Calculated properties

| compound | space group | case | method | remark | result |
|---|---|---|---|---|---|
| Nb4AlC3 | P63/mmc | (10-10) surface | RPBE | - | energy of oxygen adsorption with the revised Perdew–Burke–Ernzerhof (RPBE) functional -1.808 eV |
| InAsO₃ | R3m | (112̄0) slab | r²SCAN+rVV10 | a learned potential puts a cut that couldn't be used 0.08 J/m² lower | EA (semi-local DFT) 4.20 eV; semilocal IP 7.86 eV |
| ZnGa₄As₄S | R3m | - | HSE06 | - | calculated lowest direct bandgap 1.50 eV; calculated band gap including spin-orbit coupling 1.38 eV |
| Hg2NiTeO6 | R-3 | - | HSE06 | - | calculated E_gap 1.81 eV |
| Zr₄FePt | I422 | - | r2SCAN | - | average volume per atom 19.9 Å3/atom |
| Mg3Rh3Ga | Cmmm | (110) surface | RPBE | - | energy of chlorine adsorption with the revised Perdew–Burke–Ernzerhof (RPBE) functional -1.815 eV |
| Ge₃SiO₈ | P3₂21 | - | HSE06 | - | calculated E_gap 5.85 eV |
| langasite Ba₃Fe₃NbSi₂O₁₄ | - | (101̄0) slab | r²SCAN+U | - | VBM depth below vacuum 5.61 eV |
| Sc₂Ta₂C₃ | C2/m | (311̄) slab | r2SCAN | - | electron work function 3.73 eV |
| CuAl₃As₂Se₂ | P4̄m2 | - | r²SCAN+rVV10 | - | density 4.27 g/cm³; E_hull (compound itself excluded from the hull) 10 meV/atom; energy of cohesion 4.02 eV per atom |
| La₂ZrN | Immm | (001) slab | r²SCAN+rVV10 | - | specific surface energy 0.67 J/m^2 |
| Ca₃Pd₂Ga₉ | Immm | (011) slab | r²SCAN+rVV10 | - | specific surface energy 1.18 J/m^2 |
| AgZn2InTe4 | I-42m | - | an optimally tuned hybrid (PBE-based) | - | tuned short-range exact-exchange mixing parameter 32.1 %; WF spread Ω for the orbital used to tune the hybrid 3.45 Å² |
| PbZn₁₁W₁₂O₄₈ | C2 | - | r²SCANh | - | calculated E_gap 2.95 eV |
| α-Al₄SiC₄ | - | Rhᵢ | r²SCAN, against HSE06's band edges | - | donor level below the CBM 1.13 eV; acceptor energy level EA measured from the top of the valence band 1.07 eV; deepest defect level measured from the nearest band edge 0.87 eV |
| Mg₂As₂O₇·2H₂O | P2₁/c | Cuᵢ | r2SCAN | - | change in cell volume induced by one extra copper atom 11.2 Å3; change in total magnetization of the cell upon insertion of one Cu atom 0.00 μ_B |
| TbGaI | P3̄m1 | - | r²SCAN+D4 | - | shear modulus 20 GPa; Young's modulus E 50 GPa |
| Na₆MgCl₈ Suzuki phase | - | - | HSE06 | - | calculated lowest direct bandgap 6.74 eV |
| PrPa2O6 | P-3m1 | - | r2SCAN | - | formation enthalpy -3.90 eV per atom |
| KLuMgSe₃ | Cmcm | - | an estimate of Ce³⁺'s light (r²SCAN+U ΔSCF and a learned potential's force constants, scaled to measurement) | - | estimated photon energy of 5d → 4f emission from trivalent cerium 2.48 eV |
| Mg₂GeSiN₄ | Pc | v_N× | r2SCAN | - | net moment change per monovacancy (ΔM_vac) 1 μ_B |
| Ba2ThO4 | Pbca | - | HSE06 | - | calculated lowest direct bandgap 4.78 eV |
| Mn₅Ge₃ | P6₃/mcm | (0001) slab | RPBE | - | non-dissociative H₂O adsorption energy with the RPBE functional -0.56 eV |
| Nb36Ga17GeC18 | P-6m2 | - | r2SCAN | - | density 7.69 g/cm³; E_hull (compound itself excluded from the hull) 1 meV/atom; energy of cohesion 6.45 eV per atom; total DOS at the Fermi energy 0.39 per eV per atom |
| Ti₄CuN₂ | Cmcm | (023) slab | r2SCAN | - | specific surface energy 2.22 J/m^2 |
| SrIn₂P₂ | P6₃/mmc | (101̄0) slab | r²SCAN+rVV10 | - | electron work function 3.28 eV |
| Mn5Fe2 | C2/c | - | r2SCAN | - | shear modulus 39 GPa; Young's modulus E 103 GPa |
| FeSbTe | P2₁/c | - | r2SCAN | - | highest magnetic moment on any atom 1.51 μ_B; spontaneous magnetization 0.00 T; magnitude of the spin polarisation P at the Fermi energy 0.00 %; E(lowest non-FM order) − E(FM) -44 meV per magnetic atom |
| Fe₂Co₃Si | Cmmm | (110) slab | r2SCAN | - | specific surface energy 2.67 J/m^2 |
| Mg₂SeS | P4̄m2 | - | r²SCANh | - | net magnetization 0.00 μB per atom |
| BaTbAgS₃ | C2/m | - | a fit to the RPA's screening (on r²SCAN's bands) | - | range-separation parameter 1.28 Å⁻¹ |
| MgHg₂Te₃ | Cc | Agᵢ | r²SCAN+rVV10 | - | Ag–host binding energy for a single guest atom -1.33 eV; change in cell volume induced by one extra silver atom 21.6 Å3; change in total magnetization of the cell upon insertion of one Ag atom 0.00 μ_B |